Simulation summary

Compound; Symmetry; Case; Functional; Volume [Å³ per atom]; experimental value
NiMnCoS4; Imma; -; MACE-MPA-0 (machine-learned potential); 15.3; -
WTa2Si6; C222; -; PBE; 14.4; -
Fe2Pt2PdNi; Cm; +3.6% uniaxial strain along [100]; PET-OMat-S (machine-learned potential); 13.8; -
NbTiSr2O6; P4/mmm; uniaxial [100] strain of +1.5%; PET-MAD-S 1.6 (machine-learned potential); 12.7; -
BiMn2Br; P3m1; -; PBE; 25.0; -
PdSe2; Pa-3; -; r2SCAN+rVV10; 19.9; PdSe2 (Pbca): volume = 21.20 Å³/atom (diffraction)
AlHf3C2 MAX phase; -; -; r2SCAN+SOC; 15.2; -
LiC; Immm; +4.5% isotropic strain within the (001) plane; PBE+D3; 12.2; unstrained LiC (Immm): volume = 11.99 Å³/atom (diffraction)
Sr2TiHfO6; P4/mmm; -; PBE; 13.2; -
FeSe; P63/mmc; uniaxial [1-100] strain of +0.75%; CHGNet 0.3.0 (machine-learned potential); 16.0; unstrained FeSe (P63/mmc): volume = 17.02 Å³/atom (diffraction)
GeSi7; Amm2; -; PET-OMat-S (machine-learned potential); 20.8; -
CaZnO2; R3m; -; MACE-MPA-0 (machine-learned potential); 15.2; -
SiGe2N4; P21/m; -; PBEsol; 11.9; -
VZr2C; P63/mmc; -; SevenNet-0 (machine-learned potential); 17.6; -
AlGa3In2N6; Cm; +0.75% isotropic strain within the (100) plane; MACE-MPA-0 (machine-learned potential); 13.0; -
Zn3CdMg2O6; P3m1; +2% isotropic strain within the (11-20) plane; PBEsol+D3; 10.2; -